Relaxed structures from a DFT study of Ni on Mo's site in MoSe2 (P63/mmc)

They can include metastable forms and reference structures, such as a clean host or a free molecule. Learned potentials proposed many of the starting structures, and made any amorphous part.

A periodic cell (Mo37NiSe76, charge +1, atomic moments summing to 2.5 μB), relaxed in r2SCAN+rVV10 with forces of up to 0.14 eV/Å left:
114
Lattice="-11.5687 -8.5875 0 -13.2214 5.725 0 -6.6107 0 -13.0926" pbc="T T T"
Se -16.472 -7.618 -11.457
Se -24.757 -4.751 -11.483
Se -21.456 -4.734 -11.477
Se -14.841 -4.739 -11.477
Se -26.384 -1.899 -11.504
Se -23.1 -1.88 -11.481
Se -19.79 -1.888 -11.487
Se -16.503 -1.892 -11.489
Se -13.195 -1.885 -11.48
Se -9.906 -1.901 -11.501
Se -24.755 0.976 -11.483
Se -21.45 0.974 -11.488
Se -18.15 0.97 -11.479
Se -14.847 0.971 -11.483
Se -11.561 0.965 -11.506
Se -19.803 3.84 -11.493
Se -16.476 3.822 -11.502
Se -8.244 0.979 -11.448
Se -18.149 -4.875 -11.332
Ni -18.144 -7.041 -9.889
Mo -14.767 -6.65 -9.828
Mo -26.412 -3.799 -9.826
Mo -23.112 -3.787 -9.82
Mo -16.458 -3.751 -9.796
Mo -13.183 -3.793 -9.82
Mo -19.84 -3.749 -9.796
Mo -8.274 -0.954 -9.84
Mo -24.755 -0.932 -9.822
Mo -21.446 -0.927 -9.82
Mo -18.147 -0.943 -9.815
Mo -14.852 -0.932 -9.819
Mo -11.538 -0.93 -9.825
Mo -23.102 1.929 -9.825
Mo -19.804 1.933 -9.828
Mo -16.496 1.931 -9.823
Mo -13.193 1.926 -9.824
Mo -9.962 1.945 -9.828
Mo -18.111 4.77 -9.84
Se -8.205 1.011 -8.255
Se -16.51 -7.586 -8.244
Se -18.151 -4.76 -8.184
Se -21.47 -4.743 -8.153
Se -14.826 -4.749 -8.154
Se -11.528 -4.747 -8.161
Se -23.103 -1.878 -8.16
Se -13.19 -1.882 -8.163
Se -9.893 -1.889 -8.157
Se -21.448 0.982 -8.161
Se -18.152 0.981 -8.165
Se -14.845 0.978 -8.162
Se -16.487 3.836 -8.156
Se -13.195 3.836 -8.164
Se -19.803 3.855 -8.18
Se -26.39 -1.9 -8.148
Se -19.798 -1.865 -8.135
Se -16.495 -1.869 -8.133
Se -11.555 0.965 -8.146
Se -18.179 -6.682 -4.93
Se -14.877 -6.683 -4.934
Se -11.569 -6.681 -4.936
Se -23.138 -3.819 -4.933
Se -19.829 -3.821 -4.935
Se -16.529 -3.821 -4.934
Se -13.223 -3.819 -4.934
Se -9.916 -3.818 -4.934
Se -21.485 -0.956 -4.933
Se -18.179 -0.956 -4.933
Se -14.874 -0.957 -4.932
Se -11.569 -0.957 -4.931
Se -8.265 -0.954 -4.934
Se -4.958 -0.954 -4.935
Se -19.833 1.907 -4.933
Se -16.527 1.906 -4.933
Se -13.222 1.907 -4.932
Se -9.914 1.904 -4.934
Se -14.874 4.767 -4.933
Mo -13.221 -7.635 -3.277
Mo -21.484 -4.773 -3.277
Mo -18.178 -4.774 -3.273
Mo -14.873 -4.773 -3.274
Mo -11.569 -4.773 -3.277
Mo -8.265 -4.772 -3.274
Mo -23.138 -1.91 -3.276
Mo -19.832 -1.911 -3.276
Mo -16.527 -1.911 -3.275
Mo -13.221 -1.912 -3.273
Mo -9.916 -1.911 -3.273
Mo -6.611 -1.909 -3.276
Mo -18.18 0.953 -3.275
Mo -14.874 0.952 -3.274
Mo -11.569 0.952 -3.274
Mo -8.263 0.952 -3.272
Mo -4.958 0.952 -3.272
Mo -16.527 3.815 -3.275
Mo -13.221 3.815 -3.273
Se -14.872 -6.682 -1.616
Se -11.569 -6.681 -1.619
Se -23.136 -3.818 -1.616
Se -19.833 -3.819 -1.617
Se -16.526 -3.819 -1.615
Se -13.219 -3.822 -1.614
Se -9.92 -3.821 -1.613
Se -6.612 -3.818 -1.616
Se -21.485 -0.957 -1.616
Se -18.18 -0.956 -1.617
Se -14.875 -0.957 -1.615
Se -11.569 -0.957 -1.615
Se -8.264 -0.957 -1.615
Se -4.959 -0.957 -1.616
Se -16.528 1.906 -1.616
Se -13.222 1.907 -1.615
Se -9.917 1.907 -1.616
Se -6.611 1.906 -1.613
Se -14.875 4.771 -1.615

A periodic cell (Mo37NiSe76, charge -2), relaxed in r2SCAN+rVV10 with forces of up to 0.14 eV/Å left:
114
Lattice="-11.5687 -8.5875 0 -13.2214 5.725 0 -6.6107 0 -13.0926" pbc="T T T"
Se -24.786 -4.772 -11.471
Se -14.873 -4.754 -11.478
Se -21.492 -4.742 -11.482
Se -26.42 -1.919 -11.499
Se -23.127 -1.893 -11.474
Se -19.83 -1.908 -11.478
Se -16.538 -1.918 -11.482
Se -13.236 -1.898 -11.474
Se -9.949 -1.915 -11.5
Se -24.794 0.953 -11.472
Se -21.486 0.97 -11.48
Se -18.188 0.959 -11.472
Se -14.884 0.955 -11.48
Se -11.588 0.951 -11.502
Se -19.839 3.845 -11.458
Se -16.5 3.805 -11.499
Se -16.508 -7.619 -11.428
Se -18.192 -4.839 -11.438
Se -8.255 0.995 -11.417
Ni -18.168 -7.341 -9.831
Mo -14.769 -6.633 -9.819
Mo -26.439 -3.826 -9.819
Mo -23.138 -3.804 -9.818
Mo -19.869 -3.803 -9.814
Mo -16.501 -3.804 -9.813
Mo -13.22 -3.802 -9.818
Mo -24.788 -0.966 -9.818
Mo -18.178 -0.955 -9.817
Mo -11.576 -0.951 -9.819
Mo -8.355 -0.962 -9.822
Mo -21.472 -0.928 -9.818
Mo -14.895 -0.941 -9.819
Mo -23.147 1.92 -9.818
Mo -19.837 1.919 -9.819
Mo -16.525 1.916 -9.819
Mo -13.224 1.893 -9.819
Mo -10.018 1.967 -9.821
Mo -18.101 4.754 -9.822
Se -16.518 -7.612 -8.221
Se -18.19 -4.819 -8.173
Se -14.87 -4.756 -8.156
Se -11.571 -4.771 -8.164
Se -21.494 -4.745 -8.153
Se -23.127 -1.893 -8.162
Se -19.83 -1.905 -8.155
Se -16.536 -1.914 -8.151
Se -13.235 -1.897 -8.164
Se -21.486 0.971 -8.158
Se -18.188 0.961 -8.165
Se -14.884 0.956 -8.158
Se -8.246 1.004 -8.236
Se -19.839 3.848 -8.184
Se -13.218 3.816 -8.166
Se -26.421 -1.92 -8.138
Se -9.947 -1.911 -8.14
Se -11.587 0.952 -8.137
Se -16.502 3.808 -8.14
Se -18.177 -6.678 -4.94
Se -14.873 -6.678 -4.936
Se -11.568 -6.676 -4.932
Se -23.137 -3.815 -4.933
Se -19.83 -3.818 -4.944
Se -16.528 -3.819 -4.945
Se -13.221 -3.816 -4.934
Se -9.917 -3.817 -4.932
Se -21.486 -0.955 -4.934
Se -18.18 -0.954 -4.938
Se -14.872 -0.956 -4.933
Se -11.569 -0.956 -4.931
Se -8.264 -0.954 -4.938
Se -4.956 -0.952 -4.938
Se -19.833 1.909 -4.935
Se -16.525 1.909 -4.933
Se -13.22 1.91 -4.932
Se -9.912 1.908 -4.937
Se -14.872 4.772 -4.932
Mo -13.221 -7.632 -3.272
Mo -21.484 -4.77 -3.273
Mo -18.179 -4.769 -3.279
Mo -14.875 -4.769 -3.273
Mo -11.569 -4.769 -3.268
Mo -8.264 -4.772 -3.273
Mo -23.138 -1.908 -3.271
Mo -19.833 -1.91 -3.276
Mo -16.528 -1.911 -3.277
Mo -13.221 -1.912 -3.269
Mo -9.915 -1.91 -3.27
Mo -6.609 -1.908 -3.276
Mo -18.179 0.954 -3.274
Mo -14.872 0.954 -3.272
Mo -11.568 0.954 -3.273
Mo -8.26 0.953 -3.275
Mo -4.957 0.955 -3.274
Mo -16.526 3.818 -3.273
Mo -13.221 3.817 -3.269
Se -14.873 -6.677 -1.61
Se -11.568 -6.677 -1.605
Se -23.135 -3.815 -1.608
Se -19.83 -3.816 -1.615
Se -16.527 -3.815 -1.612
Se -13.219 -3.819 -1.602
Se -9.918 -3.818 -1.602
Se -6.611 -3.815 -1.613
Se -21.484 -0.955 -1.609
Se -18.179 -0.954 -1.615
Se -14.875 -0.955 -1.612
Se -11.567 -0.954 -1.608
Se -8.261 -0.954 -1.612
Se -4.958 -0.953 -1.613
Se -16.526 1.909 -1.612
Se -13.219 1.909 -1.609
Se -9.913 1.908 -1.614
Se -6.609 1.911 -1.614
Se -14.874 4.774 -1.607

A periodic cell (Mo17NiSe36), relaxed in r2SCAN+rVV10:
54
Lattice="9.916 0 0 4.958 8.5875 0 0 0 13.0926" pbc="T T T"
Se 4.938 0.925 1.535
Se 3.32 3.809 1.612
Se 6.678 3.797 1.635
Se 4.972 6.614 1.587
Se 8.279 6.719 1.573
Se 11.551 6.696 1.582
Se 8.315 0.964 1.744
Se 9.927 3.825 1.696
Se 1.52 1.013 1.799
Mo 3.405 1.9 3.275
Mo 6.493 1.862 3.275
Ni 9.8 2.049 3.273
Mo 4.986 4.726 3.271
Mo 11.642 4.824 3.272
Mo 8.271 4.88 3.283
Mo 6.599 7.531 3.265
Mo 13.24 7.502 3.266
Mo 9.9 7.666 3.275
Se 1.517 1.02 4.758
Se 8.3 0.955 4.808
Se 3.322 3.813 4.932
Se 6.671 3.798 4.918
Se 9.923 3.844 4.867
Se 4.971 6.618 4.945
Se 4.937 0.926 5.015
Se 8.27 6.737 4.974
Se 11.557 6.697 4.963
Se 3.303 1.904 8.162
Se 6.613 1.903 8.161
Se 9.916 1.905 8.163
Se 4.961 4.764 8.162
Se 8.266 4.768 8.162
Se 11.571 4.767 8.162
Se 6.609 7.633 8.164
Se 9.918 7.633 8.165
Se 13.224 7.63 8.162
Mo 1.656 0.958 9.821
Mo 4.963 0.958 9.82
Mo 8.27 0.956 9.819
Mo 3.312 3.816 9.82
Mo 6.619 3.817 9.82
Mo 9.923 3.818 9.819
Mo 4.964 6.679 9.82
Mo 8.269 6.682 9.82
Mo 11.577 6.68 9.82
Se 3.304 1.905 11.479
Se 6.613 1.904 11.479
Se 9.915 1.906 11.477
Se 4.961 4.765 11.478
Se 8.265 4.768 11.476
Se 11.571 4.766 11.477
Se 6.61 7.632 11.478
Se 9.92 7.631 11.475
Se 13.224 7.63 11.478

A periodic cell (Mo17NiSe36), relaxed in r2SCAN+rVV10 with forces of up to 0.14 eV/Å left:
54
Lattice="9.916 0 0 4.958 8.5875 0 0 0 13.0926" pbc="T T T"
Se 4.957 0.864 1.541
Se 1.738 0.833 1.581
Se 8.2 0.882 1.611
Se 4.952 6.606 1.615
Se 8.307 6.567 1.624
Se 11.522 6.585 1.627
Se 3.252 3.774 1.659
Se 6.641 3.792 1.667
Se 9.901 3.592 1.879
Ni 9.923 1.335 3.069
Mo 6.663 7.551 3.237
Mo 3.414 1.838 3.263
Mo 6.48 1.869 3.264
Mo 4.944 4.707 3.296
Mo 9.915 7.598 3.301
Mo 13.17 7.559 3.251
Mo 8.214 4.782 3.413
Mo 11.554 4.765 3.362
Se 1.602 0.966 4.781
Se 8.337 1.004 4.766
Se 4.956 6.66 4.908
Se 4.957 0.88 5.013
Se 3.285 3.748 4.956
Se 6.579 3.764 4.987
Se 8.241 6.726 4.997
Se 11.574 6.681 4.979
Se 9.866 3.959 5.11
Se 3.301 1.912 8.183
Se 6.61 1.912 8.183
Se 9.913 1.912 8.182
Se 4.954 4.779 8.181
Se 8.257 4.777 8.18
Se 11.568 4.776 8.18
Se 6.604 7.642 8.183
Se 9.916 7.637 8.184
Se 13.22 7.642 8.18
Mo 1.652 0.964 9.844
Mo 4.96 0.963 9.841
Mo 8.266 0.964 9.843
Mo 3.306 3.826 9.84
Mo 6.61 3.827 9.84
Mo 9.917 3.826 9.835
Mo 4.958 6.689 9.841
Mo 8.263 6.686 9.839
Mo 11.572 6.685 9.84
Se 3.304 1.915 11.498
Se 6.608 1.915 11.498
Se 9.913 1.917 11.501
Se 4.954 4.775 11.499
Se 8.263 4.773 11.496
Se 11.563 4.772 11.499
Se 6.608 7.635 11.499
Se 9.915 7.633 11.494
Se 13.217 7.636 11.5

A periodic cell (Mo37NiSe76), relaxed in r2SCAN+rVV10 with forces of up to 0.12 eV/Å left:
114
Lattice="-11.5687 -8.5875 0 -13.2214 5.725 0 -6.6107 0 -13.0926" pbc="T T T"
Se -16.442 -7.766 -11.564
Se -24.764 -4.821 -11.486
Se -21.452 -4.795 -11.457
Se -14.922 -4.802 -11.454
Se -26.427 -1.97 -11.505
Se -23.137 -1.955 -11.481
Se -13.244 -1.964 -11.483
Se -9.969 -2.003 -11.53
Se -8.334 0.838 -11.547
Se -24.819 0.9 -11.482
Se -21.495 0.893 -11.496
Se -18.181 0.882 -11.487
Se -14.873 0.889 -11.49
Se -11.584 0.894 -11.509
Se -19.835 3.742 -11.528
Se -16.479 3.712 -11.531
Se -19.824 -1.986 -11.435
Se -16.549 -1.992 -11.436
Se -18.189 -5.045 -11.179
Ni -18.169 -7.339 -10.067
Mo -8.332 -1.045 -9.892
Mo -18.115 4.676 -9.893
Mo -14.823 -6.704 -9.845
Mo -26.442 -3.884 -9.843
Mo -23.126 -3.856 -9.811
Mo -13.241 -3.863 -9.811
Mo -24.799 -1.011 -9.827
Mo -21.499 -0.987 -9.816
Mo -18.184 -0.99 -9.791
Mo -14.875 -0.995 -9.813
Mo -11.574 -1.015 -9.839
Mo -16.524 1.85 -9.833
Mo -23.151 1.853 -9.837
Mo -19.838 1.858 -9.849
Mo -13.218 1.851 -9.833
Mo -9.977 1.896 -9.844
Mo -19.842 -3.838 -9.706
Mo -16.539 -3.84 -9.705
Se -8.176 0.957 -8.357
Se -16.598 -7.654 -8.341
Se -11.575 -4.822 -8.169
Se -26.448 -1.98 -8.174
Se -13.221 -1.952 -8.161
Se -9.923 -1.96 -8.176
Se -23.148 -1.945 -8.156
Se -21.49 0.925 -8.172
Se -18.19 0.933 -8.162
Se -14.868 0.915 -8.164
Se -11.569 0.89 -8.173
Se -19.837 3.795 -8.232
Se -16.523 3.761 -8.177
Se -13.223 3.762 -8.174
Se -21.509 -4.833 -8.123
Se -14.865 -4.842 -8.127
Se -19.86 -1.888 -8.117
Se -16.512 -1.894 -8.115
Se -18.19 -4.631 -7.983
Se -18.177 -6.67 -4.936
Se -14.873 -6.674 -4.935
Se -11.568 -6.675 -4.933
Se -23.136 -3.81 -4.934
Se -19.832 -3.809 -4.936
Se -16.522 -3.81 -4.934
Se -13.22 -3.811 -4.933
Se -9.916 -3.811 -4.936
Se -14.87 -0.951 -4.933
Se -11.567 -0.95 -4.935
Se -21.486 -0.948 -4.933
Se -18.177 -0.95 -4.935
Se -8.263 -0.945 -4.942
Se -4.957 -0.944 -4.942
Se -19.833 1.915 -4.939
Se -16.525 1.913 -4.938
Se -13.219 1.913 -4.936
Se -9.912 1.91 -4.938
Se -14.873 4.777 -4.936
Mo -13.22 -7.628 -3.274
Mo -21.483 -4.767 -3.277
Mo -18.176 -4.762 -3.278
Mo -14.87 -4.764 -3.273
Mo -11.567 -4.766 -3.275
Mo -8.264 -4.763 -3.277
Mo -23.137 -1.903 -3.273
Mo -19.832 -1.901 -3.276
Mo -16.523 -1.903 -3.274
Mo -13.218 -1.904 -3.273
Mo -9.913 -1.903 -3.277
Mo -6.61 -1.901 -3.282
Mo -18.179 0.961 -3.279
Mo -14.872 0.959 -3.277
Mo -11.566 0.958 -3.276
Mo -8.259 0.959 -3.277
Mo -4.957 0.961 -3.276
Mo -16.527 3.822 -3.281
Mo -13.22 3.821 -3.278
Se -14.874 -6.673 -1.616
Se -11.568 -6.672 -1.613
Se -23.136 -3.815 -1.618
Se -19.831 -3.811 -1.618
Se -16.524 -3.811 -1.615
Se -13.215 -3.813 -1.611
Se -9.917 -3.811 -1.614
Se -6.611 -3.808 -1.62
Se -11.565 -0.951 -1.615
Se -21.483 -0.945 -1.616
Se -18.178 -0.946 -1.618
Se -14.871 -0.949 -1.615
Se -8.26 -0.95 -1.619
Se -4.959 -0.949 -1.622
Se -16.527 1.913 -1.622
Se -13.22 1.912 -1.618
Se -9.913 1.911 -1.619
Se -6.609 1.916 -1.617
Se -14.875 4.774 -1.619

A periodic cell (Mo17NiSe36, charge -1, atomic moments summing to 0.7 μB), relaxed in r2SCAN+rVV10 with forces of up to 0.17 eV/Å left:
54
Lattice="9.916 0 0 4.958 8.5875 0 0 0 13.0926" pbc="T T T"
Se 11.559 6.717 1.541
Se 1.706 1.013 1.641
Se 4.979 0.984 1.552
Se 3.32 3.893 1.596
Se 6.592 3.917 1.573
Se 8.316 6.716 1.561
Se 4.986 6.789 1.605
Se 8.265 1.05 1.667
Se 9.91 3.717 1.744
Ni 9.947 1.503 3.222
Mo 6.517 2.038 3.247
Mo 4.958 4.865 3.248
Mo 6.718 7.674 3.243
Mo 9.946 7.657 3.248
Mo 13.154 7.656 3.242
Mo 3.408 1.998 3.25
Mo 8.201 4.858 3.255
Mo 11.616 4.882 3.255
Se 8.28 1.059 4.806
Se 9.913 3.746 4.77
Se 1.7 1.014 4.85
Se 4.978 0.982 4.942
Se 3.324 3.896 4.91
Se 6.586 3.918 4.925
Se 8.311 6.728 4.936
Se 4.983 6.794 4.882
Se 11.566 6.732 4.954
Se 3.305 1.916 8.137
Se 6.611 1.917 8.136
Se 9.915 1.913 8.133
Se 4.956 4.78 8.135
Se 8.264 4.774 8.133
Se 11.564 4.774 8.132
Se 6.61 7.638 8.136
Se 9.917 7.641 8.137
Se 13.22 7.641 8.135
Mo 1.657 0.965 9.794
Mo 4.964 0.966 9.796
Mo 8.269 0.965 9.794
Mo 3.307 3.83 9.795
Mo 6.614 3.829 9.795
Mo 9.92 3.825 9.794
Mo 4.962 6.691 9.796
Mo 8.269 6.687 9.794
Mo 11.573 6.686 9.795
Se 3.304 1.916 11.454
Se 6.612 1.916 11.454
Se 9.916 1.913 11.454
Se 4.956 4.779 11.455
Se 8.265 4.773 11.456
Se 11.564 4.774 11.457
Se 6.612 7.639 11.453
Se 9.918 7.637 11.453
Se 13.219 7.641 11.456

A periodic cell (Mo17NiSe36, charge -1, atomic moments summing to 0.9 μB), relaxed in r2SCAN+rVV10 with forces of up to 0.32 eV/Å left:
54
Lattice="9.916 0 0 4.958 8.5875 0 0 0 13.0926" pbc="T T T"
Se 1.645 0.872 1.609
Se 4.942 0.9 1.564
Se 3.196 3.764 1.628
Se 6.531 3.804 1.599
Se 8.244 6.641 1.566
Se 4.904 6.653 1.613
Se 11.508 6.67 1.562
Se 8.329 0.996 1.724
Se 9.838 3.772 1.67
Mo 3.306 1.814 3.248
Ni 9.958 1.823 3.259
Mo 6.496 1.913 3.262
Mo 4.876 4.736 3.26
Mo 8.139 4.788 3.261
Mo 11.476 4.83 3.266
Mo 6.626 7.525 3.263
Mo 9.885 7.598 3.261
Mo 13.132 7.553 3.26
Se 8.322 1.002 4.8
Se 1.622 0.886 4.873
Se 3.197 3.756 4.889
Se 6.529 3.801 4.921
Se 9.831 3.793 4.9
Se 4.906 6.654 4.907
Se 4.929 0.902 4.951
Se 8.242 6.64 4.953
Se 11.51 6.676 4.967
Se 3.303 1.91 8.146
Se 6.612 1.911 8.147
Se 9.916 1.912 8.147
Se 4.952 4.773 8.147
Se 8.261 4.77 8.146
Se 11.564 4.772 8.146
Se 6.607 7.635 8.147
Se 13.22 7.639 8.146
Se 9.913 7.637 8.152
Mo 1.654 0.958 9.806
Mo 4.96 0.961 9.807
Mo 8.268 0.962 9.806
Mo 3.302 3.821 9.807
Mo 6.611 3.822 9.807
Mo 9.916 3.822 9.806
Mo 4.958 6.684 9.806
Mo 8.263 6.681 9.806
Mo 11.571 6.683 9.806
Se 3.302 1.909 11.467
Se 6.614 1.91 11.467
Se 9.916 1.911 11.466
Se 4.952 4.772 11.464
Se 8.262 4.769 11.468
Se 11.563 4.771 11.468
Se 6.607 7.633 11.465
Se 9.914 7.634 11.461
Se 13.221 7.638 11.466

A periodic cell (Mo37NiSe76, charge +1, atomic moments summing to 2.7 μB), relaxed in r2SCAN+rVV10 with forces of up to 0.27 eV/Å left:
114
Lattice="-11.5687 -8.5875 0 -13.2214 5.725 0 -6.6107 0 -13.0926" pbc="T T T"
Se -24.803 -4.763 -11.475
Se -21.503 -4.752 -11.482
Se -14.872 -4.755 -11.488
Se -26.431 -1.92 -11.507
Se -23.147 -1.894 -11.482
Se -19.839 -1.876 -11.505
Se -16.538 -1.868 -11.51
Se -13.231 -1.894 -11.479
Se -9.943 -1.906 -11.499
Se -24.792 0.962 -11.482
Se -21.495 0.965 -11.482
Se -18.19 0.965 -11.476
Se -14.883 0.966 -11.479
Se -11.594 0.951 -11.503
Se -19.845 3.82 -11.477
Se -16.524 3.816 -11.505
Se -16.572 -7.595 -11.386
Se -18.181 -4.786 -11.401
Se -8.24 0.987 -11.382
Ni -18.221 -6.725 -9.785
Mo -14.798 -6.667 -9.832
Mo -26.464 -3.812 -9.821
Mo -23.152 -3.798 -9.82
Mo -13.223 -3.805 -9.823
Mo -19.886 -3.737 -9.822
Mo -16.489 -3.73 -9.832
Mo -24.802 -0.952 -9.822
Mo -8.31 -1.013 -9.814
Mo -21.493 -0.942 -9.821
Mo -18.187 -0.949 -9.821
Mo -14.892 -0.943 -9.82
Mo -11.577 -0.942 -9.82
Mo -23.149 1.919 -9.821
Mo -19.845 1.912 -9.818
Mo -16.534 1.924 -9.819
Mo -13.228 1.91 -9.819
Mo -10.005 1.926 -9.824
Mo -18.154 4.708 -9.816
Se -16.596 -7.591 -8.281
Se -18.188 -4.849 -8.304
Se -8.245 0.979 -8.252
Se -21.503 -4.754 -8.16
Se -14.878 -4.759 -8.169
Se -11.575 -4.764 -8.162
Se -23.147 -1.892 -8.161
Se -13.232 -1.898 -8.163
Se -21.498 0.962 -8.158
Se -18.187 0.961 -8.162
Se -14.882 0.964 -8.16
Se -19.843 3.816 -8.153
Se -13.234 3.826 -8.164
Se -26.438 -1.914 -8.14
Se -19.842 -1.875 -8.14
Se -16.536 -1.88 -8.136
Se -9.948 -1.911 -8.138
Se -11.591 0.952 -8.138
Se -16.52 3.814 -8.134
Se -18.179 -6.679 -4.933
Se -14.878 -6.68 -4.939
Se -11.569 -6.679 -4.942
Se -23.138 -3.817 -4.938
Se -19.827 -3.818 -4.941
Se -16.529 -3.819 -4.939
Se -13.223 -3.816 -4.938
Se -9.915 -3.816 -4.937
Se -21.484 -0.952 -4.938
Se -18.179 -0.954 -4.939
Se -14.873 -0.954 -4.937
Se -11.569 -0.954 -4.935
Se -8.265 -0.95 -4.939
Se -4.957 -0.95 -4.94
Se -19.833 1.908 -4.938
Se -16.526 1.908 -4.938
Se -13.222 1.91 -4.936
Se -9.914 1.907 -4.939
Se -14.873 4.769 -4.938
Mo -13.22 -7.632 -3.283
Mo -21.483 -4.769 -3.282
Mo -18.178 -4.772 -3.276
Mo -14.873 -4.771 -3.279
Mo -11.568 -4.771 -3.282
Mo -8.263 -4.77 -3.278
Mo -23.137 -1.907 -3.283
Mo -19.831 -1.908 -3.281
Mo -16.526 -1.908 -3.28
Mo -13.221 -1.909 -3.278
Mo -9.915 -1.907 -3.278
Mo -6.61 -1.906 -3.282
Mo -18.178 0.956 -3.281
Mo -14.873 0.955 -3.279
Mo -11.568 0.956 -3.279
Mo -8.262 0.956 -3.276
Mo -4.957 0.955 -3.276
Mo -16.526 3.818 -3.28
Mo -13.22 3.819 -3.277
Se -14.87 -6.681 -1.619
Se -11.569 -6.68 -1.626
Se -23.136 -3.813 -1.62
Se -19.833 -3.816 -1.622
Se -16.525 -3.816 -1.621
Se -13.218 -3.819 -1.619
Se -9.92 -3.818 -1.619
Se -6.61 -3.815 -1.622
Se -21.487 -0.957 -1.62
Se -18.179 -0.953 -1.623
Se -14.875 -0.954 -1.621
Se -11.569 -0.953 -1.62
Se -8.262 -0.954 -1.621
Se -4.958 -0.956 -1.621
Se -16.527 1.909 -1.621
Se -13.222 1.909 -1.619
Se -9.917 1.911 -1.621
Se -6.611 1.909 -1.616
Se -14.875 4.775 -1.62

A periodic cell (Mo17NiSe36, charge +1, atomic moments summing to 2.7 μB), relaxed in r2SCAN+rVV10 with forces of up to 0.15 eV/Å left:
54
Lattice="9.916 0 0 4.958 8.5875 0 0 0 13.0926" pbc="T T T"
Se 4.94 0.926 1.598
Se 3.28 3.8 1.639
Se 6.593 3.81 1.634
Se 4.943 6.662 1.632
Se 8.271 6.676 1.595
Se 11.53 6.679 1.595
Se 1.578 0.956 1.744
Se 8.309 0.976 1.745
Se 9.892 3.742 1.746
Mo 3.352 1.891 3.3
Mo 6.521 1.904 3.296
Ni 9.903 1.929 3.291
Mo 4.936 4.754 3.293
Mo 8.207 4.825 3.299
Mo 11.575 4.819 3.295
Mo 6.635 7.547 3.289
Mo 13.168 7.549 3.291
Mo 9.899 7.623 3.296
Se 1.579 0.963 4.849
Se 8.311 0.974 4.839
Se 9.887 3.777 4.876
Se 4.944 0.924 4.994
Se 3.283 3.805 4.953
Se 6.591 3.809 4.956
Se 4.943 6.662 4.95
Se 8.267 6.683 4.995
Se 11.535 6.681 4.993
Se 3.305 1.913 8.178
Se 6.614 1.913 8.178
Se 9.918 1.913 8.18
Se 4.96 4.777 8.182
Se 8.267 4.775 8.178
Se 11.57 4.776 8.178
Se 6.612 7.641 8.179
Se 9.918 7.641 8.183
Se 13.224 7.641 8.178
Mo 1.657 0.965 9.837
Mo 4.964 0.966 9.836
Mo 8.27 0.965 9.836
Mo 3.31 3.826 9.836
Mo 6.618 3.825 9.836
Mo 9.922 3.825 9.835
Mo 4.964 6.692 9.837
Mo 8.268 6.688 9.836
Mo 11.576 6.688 9.836
Se 3.305 1.914 11.495
Se 6.614 1.914 11.495
Se 9.917 1.915 11.492
Se 4.959 4.777 11.491
Se 8.267 4.775 11.493
Se 11.568 4.775 11.493
Se 6.612 7.642 11.495
Se 9.919 7.639 11.489
Se 13.222 7.642 11.494

A periodic cell (Mo17NiSe36, charge -1, atomic moments summing to 0.9 μB), relaxed in r2SCAN+rVV10 with forces of up to 0.13 eV/Å left:
54
Lattice="9.916 0 0 4.958 8.5875 0 0 0 13.0926" pbc="T T T"
Se 9.918 3.947 1.542
Se 1.698 0.912 1.575
Se 5.041 0.955 1.626
Se 3.309 3.815 1.601
Se 4.921 6.665 1.639
Se 8.274 6.716 1.556
Se 11.609 6.773 1.623
Se 6.621 3.77 1.655
Se 8.496 1.068 1.932
Ni 10.405 2.237 3.036
Mo 3.33 1.859 3.23
Mo 11.543 4.833 3.221
Mo 8.209 4.869 3.25
Mo 4.947 4.75 3.287
Mo 6.606 7.52 3.259
Mo 9.902 7.641 3.281
Mo 6.58 1.896 3.377
Mo 13.225 7.572 3.373
Se 1.482 0.986 4.733
Se 9.878 3.735 4.757
Se 3.251 3.787 4.885
Se 4.896 0.938 4.97
Se 6.623 3.829 4.952
Se 4.972 6.634 4.972
Se 11.522 6.643 4.965
Se 8.262 6.699 4.969
Se 8.123 0.847 5.129
Se 3.293 1.903 8.161
Se 6.604 1.905 8.156
Se 9.909 1.906 8.164
Se 4.948 4.763 8.165
Se 8.259 4.764 8.162
Se 11.559 4.764 8.162
Se 6.601 7.634 8.163
Se 9.909 7.631 8.162
Se 13.216 7.629 8.156
Mo 1.649 0.957 9.826
Mo 4.957 0.957 9.818
Mo 8.261 0.953 9.816
Mo 3.302 3.814 9.822
Mo 6.608 3.814 9.822
Mo 9.915 3.817 9.826
Mo 4.954 6.679 9.821
Mo 8.262 6.68 9.82
Mo 11.571 6.681 9.818
Se 3.3 1.903 11.483
Se 6.608 1.9 11.48
Se 9.904 1.903 11.484
Se 4.95 4.765 11.48
Se 8.253 4.767 11.477
Se 11.564 4.77 11.481
Se 6.601 7.628 11.478
Se 9.912 7.631 11.476
Se 13.215 7.633 11.481

A periodic cell (Mo17NiSe36, charge +2), relaxed in HSE06 with forces of up to 0.14 eV/Å left:
54
Lattice="9.916 0 0 4.958 8.5875 0 0 0 13.0926" pbc="T T T"
Se 8.298 6.706 1.536
Se 4.972 0.942 1.604
Se 3.282 3.804 1.644
Se 6.607 3.82 1.617
Se 4.96 6.664 1.615
Se 11.563 6.699 1.605
Se 1.644 0.913 1.73
Se 9.876 3.837 1.718
Se 8.422 1.038 1.81
Mo 3.359 1.878 3.274
Mo 6.548 1.951 3.271
Ni 10.126 2.039 3.274
Mo 4.961 4.769 3.272
Mo 11.567 4.833 3.271
Mo 8.155 4.91 3.27
Mo 6.671 7.465 3.274
Mo 13.234 7.55 3.273
Mo 9.912 7.636 3.272
Se 8.42 1.04 4.735
Se 1.64 0.913 4.821
Se 9.878 3.843 4.821
Se 4.972 0.943 4.941
Se 3.281 3.806 4.901
Se 6.608 3.821 4.927
Se 4.959 6.664 4.93
Se 11.562 6.7 4.939
Se 8.3 6.701 5.008
Se 3.312 1.911 8.183
Se 6.624 1.912 8.181
Se 9.926 1.912 8.185
Se 4.964 4.774 8.188
Se 8.272 4.774 8.186
Se 11.58 4.776 8.182
Se 6.619 7.642 8.189
Se 9.93 7.643 8.19
Se 13.231 7.641 8.183
Mo 1.663 0.966 9.822
Mo 4.973 0.966 9.818
Mo 8.277 0.964 9.819
Mo 3.315 3.823 9.819
Mo 6.623 3.822 9.819
Mo 9.93 3.822 9.816
Mo 4.968 6.689 9.819
Mo 8.276 6.689 9.819
Mo 11.585 6.688 9.82
Se 8.275 4.774 11.449
Se 9.931 7.641 11.448
Se 3.316 1.914 11.456
Se 6.622 1.912 11.455
Se 9.924 1.915 11.453
Se 4.964 4.773 11.451
Se 11.575 4.775 11.454
Se 6.618 7.64 11.452
Se 13.231 7.643 11.457
